compound  symmetry  system  functional  remark  result  measured
w-aluminium nitride  -  -  LDA  -  wavenumber of the lowest-lying optical phonon at the Brillouin zone centre (negative if imaginary) 239.6 cm⁻¹; ⟨ε$_∞$⟩ 4.471; directionally averaged long-wavelength refractive index 2.115; linear birefringence (e-ray index minus o-ray index) 0.052  electronic permittivity 4.6, refractive index 2.15 (wurtzite, 300 K, infrared)
TaTi  Cmmm  uniaxial strain ∥ [100]: -1.6%  EAM (force field)  without LO-TO splitting  highest Γ-point phonon frequency 245 cm⁻¹  -
MoNbSSe$_3$  P3m1  -  PBE+D3(BJ)  -  density of states within about 0.2 eV of the Fermi energy 0.487 states/eV per atom  -
yttrium monoaluminate  Pnma  -  PBEsol  -  wavenumber of the lowest-lying optical phonon at the Brillouin zone centre (negative if imaginary) 128.1 cm⁻¹; ⟨ε$_∞$⟩ 4.157; directionally averaged long-wavelength refractive index 2.039  electronic permittivity 3.677 (orthorhombic distorted perovskite (Pbnm), single crystal, along a, 300 K, spectroscopic ellipsometry), refractive index 1.96